DFT results

PtCu3Al8 (space group C222, orthorhombic), +1.5% biaxial strain in the (001) plane by PET-OMat-S (machine-learned potential) => atomic volume 15.5 A^3/atom
Ag (space group Fm-3m, cubic) by LDA => atomic volume 16.0 A^3/atom; vs experiment: volume = 17.05 Å³/atom (293 K, diffraction)
PbZnSeTe (space group P3m1, trigonal) by PBE => atomic volume 34.6 A^3/atom
Hg3ZnSSe3 (space group R3m, rhombohedral) by PET-OMat-S (machine-learned potential) => atomic volume 27.9 A^3/atom
Cu2PdSn (space group P21/m), +0.5% biaxial strain in the (001) plane by r²SCAN => atomic volume 14.8 A^3/atom
ZnGeSi2N4 (space group I-4), at 3 GPa by MACE-MPA-0 (machine-learned potential) => atomic volume 11.4 A^3/atom
MgTiO3 (space group I4/mcm, tetragonal) by rigid-ion Morse (force field) => atomic volume 10.6 A^3/atom; vs experiment: MgTiO3 (R-3): volume = 10.26 Å³/atom (diffraction)
GePbCSn (space group R3m, rhombohedral) by PBEsol => atomic volume 22.3 A^3/atom